Calculated properties

At the DFT-PBEsol level, a neutral Se antisite on the S site (site 1 of 3) in CdBe4S3Se2 (space group R3m, no. 160) (40-atom cell, from the pure elements) shows an E_form of 0.48 eV.
According to DFT (LDA), a neutral H interstitial in Mo2STe3 (space group P3m1) (24-atom cell, from the pure elements) (remark: doubtful: it includes the strain energy of another functional's geometry) has an E_form of 0.21 eV.
At the DFT-PBE level, a neutral Ag-on-Ba antisite in Ba2NaAgCu2O4 (space group P-1) (30-atom cell, from the pure elements) (remark: doubtful) shows an E_form of 5.33 eV.
According to MACE-MPA-0 (machine-learned potential), a neutral S antisite on the Al site in GaAlS3 (space group P-1, no. 2) (30-atom cell, from the pure elements) has an E_form of 4.66 eV.
According to DFT-PBE, a neutral Te monovacancy (site 4 of 4) in In2Te3 (indium sesquitelluride) (space group Immm, no. 71) (30-atom cell, In-rich) has an E_form of -0.75 eV.
At the MACE-MPA-0 (machine-learned potential) level, a neutral Ga vacancy in InGaCuO4 (space group R3m) (28-atom cell, from the pure elements) shows an E_form of 4.71 eV.
According to DFT (LDA), a neutral C monovacancy (next to 3 C) in SiC (carborundum) (space group Cm, no. 8) (30-atom cell, Si-rich) (remark: doubtful: it includes the strain energy of another functional's geometry) has an E_form of 1.06 eV.
Experiment gives Pd (Fm-3m) a vacancy formation energy of 1.85 eV (by positron annihilation). According to PET-OMat-S (machine-learned potential), a neutral Pd vacancy in Pd (space group Fm-3m) (27-atom cell, from the pure elements) has an E_form of 1.15 eV.
At the MACE-MPA-0 (machine-learned potential) level, a neutral As vacancy in Al2PAs (space group P3m1) (under +1.2% of biaxial strain in the (0001) plane, 36-atom cell, from the pure elements) shows an E_form of 3.47 eV.
At the rev-vdW-DF2 level, a neutral Se vacancy (site 2 of 3) in W2SSe3 (space group Pmn21) (24-atom cell, from the pure elements) shows an E_form of 2.89 eV.
According to DFT-PBEsol, a neutral Al monovacancy in Al2NP (space group R-3m, no. 166) (28-atom cell, from the pure elements) has an E_form of -1.18 eV.
According to DFT-r2SCAN, a neutral Mo monovacancy (site 2 of 2) in Mo2RuN3 (space group Cc, no. 9) (36-atom cell, from the pure elements) has an E_form of 1.02 eV.